First-principles data

Compound; Space group; Functional; Volume [Å³/atom]; experimental value
AuBe; Pm-3m; PET-MAD-S 1.6 (machine-learned potential); 13.0; AuBe (P213): volume = 12.71 Å³/atom (diffraction)